r2SCAN gives palladium a density of states at the Fermi level of 2.275 states/eV per atom and a Fermi-surface average of v_F of 2.749 10⁵ m/s.
PBE+D3(BJ) predicts that rhombohedral indium monosulfide in No. 160 has a lowest Γ-point phonon frequency excluding acoustic modes (imaginary reported as negative) of 45.26 cm⁻¹.
HSE06 gives trigonal GaInN2 in No. 156 a theoretical band-gap energy of 1.41 eV. In experiments on In0.5Ga0.5N (alloy, wurtzite, P63mc), the band gap is 1.75 eV (film, 295 K, optical absorption).
r2SCAN+D3(BJ) predicts that monoclinic Sc3Ga2AlN6 in No. 8 (P = 12 GPa) has a harmonic average of the effective mass of holes over crystal directions of 0.599 m_0.
PBEsol gives rhombohedral Ge3Si2 in No. 160 a lowest Γ-point phonon frequency excluding acoustic modes (imaginary reported as negative) of 51.58 cm⁻¹.
MACE-MPA-0 (machine-learned potential) gives CsCl-type ScRu a volume of 16.6 Å3/atom. When it is measured, the volume is 16.43 Å³/atom (diffraction).
PBE gives rhombohedral Al2PSb in No. 166 a formation energy per atom of -0.14 eV/atom.
r2SCAN predicts that Cs2KMnF7 in P4/mbm has a maximum spin magnetic moment on a single atom of 2.820 Bohr magnetons.
LDA gives monoclinic Nb2W3C2N3 in No. 6 (biaxially strained by +2% in the (010) plane) a volume of 10.6 Å3/atom.
PBEsol predicts that trigonal Al2NP in No. 156 (biaxially strained by -1.2% in the (0001) plane) has a unit cell dimension a of 3.419 Å, a theoretical density of 2.791 g/cm^3, a mean nearest-neighbor separation of 2.019 Å, a distance from nitrogen to the furthest atom in its first coordination sphere of 2.033 Å and an ε_⊥ (normal to the (0001) plane) of 0.874 %.
GFN1-xTB (tight binding) predicts that monoclinic Ge9Si7 in No. 6 (biaxially strained by +1.2% in the (100) plane) has an E(ε) − E(0) of 3.003 meV/atom and an average in-plane normal stress (+ tensile, − compressive) of 1.705 GPa.
PBEsol gives GaAlSb2 in P3m1 (-0.5% biaxial strain in the (10-10) plane) (remark: without LO-TO splitting) a highest optical phonon frequency at Γ of 328 cm⁻¹.
r2SCAN predicts that monoclinic KNa7Ni2O6 in No. 12 has a magnetic moment per atom of 0.00 Bohr magnetons per atom.
PW91 predicts that LiLaAg2 in P4/mmm has a DOS within ~0.2 eV of E_F of 0.669 states/eV per atom, a Fermi-surface average of v_F of 5.154 10⁵ m/s, an isotropic shear modulus μ (Hill approximation) of 17.81 GPa, a Hill Young's modulus E_H of 47.22 GPa, a C11 of 83.91 GPa and a C12 of 19.99 GPa.
PBE predicts that monoclinic Co3Ni4Ag in No. 10 (constrained to the Co3Ni4Cu lattice) has a mean nearest-neighbor separation of 2.423 Å and an avg. NN distance at the Ag site (12 neighbors) of 2.518 Å.
PBEsol gives tetragonal TiCoCuAl in No. 99 a C13 of 136.5 GPa, a C33 of 214.4 GPa, a C44 of 101.2 GPa, a Poisson's ratio (Hill) of 0.308, a longitudinal acoustic velocity (polycrystalline average) of 6.265 km/s and a polycrystalline transverse sound velocity of 3.301 km/s.
PET-OMat-S (machine-learned potential) predicts that rhombohedral InScZnO4 in No. 160 ((11-20) biaxial strain, ε_∥ = +1.6%, ε_⊥ = 0) has an E(ε) − E(0) of 6.106 meV/atom and an average in-plane normal stress (+ tensile, − compressive) of 4.542 GPa.
GFN1-xTB (tight binding) predicts that monoclinic SiSn in No. 15 has a volume of 26.7 Å3/atom.
PBEsol gives orthorhombic CuBiO2 in No. 71 ((010) biaxial strain, ε_∥ = -2.25%, ε_⊥ = 0) a theoretical lowest direct bandgap of 0.614 eV.
WC gives orthorhombic SrSnHf2O6 in No. 25 a harmonic average of the effective mass of holes over crystal directions of 0.719 m_0.
PBEsol gives CoCu3 in I4/mmm a magnetic moment per atom of 0.34 Bohr magnetons per atom.
PET-OMat-S (machine-learned potential) gives layered double perovskite BaLaCo2O6 a volume of 12.1 Å3/atom.
MACE-MPA-0 (machine-learned potential) predicts that Pt5PdGe2Si in Amm2 (remark: without LO-TO splitting) has a highest optical phonon frequency at Γ of 307 cm⁻¹.
PBEsol gives B1 silver chloride (initial space group P21/m) a volume of 20.2 Å3/atom. When it is measured, the volume is 21.33 Å³/atom (diffraction).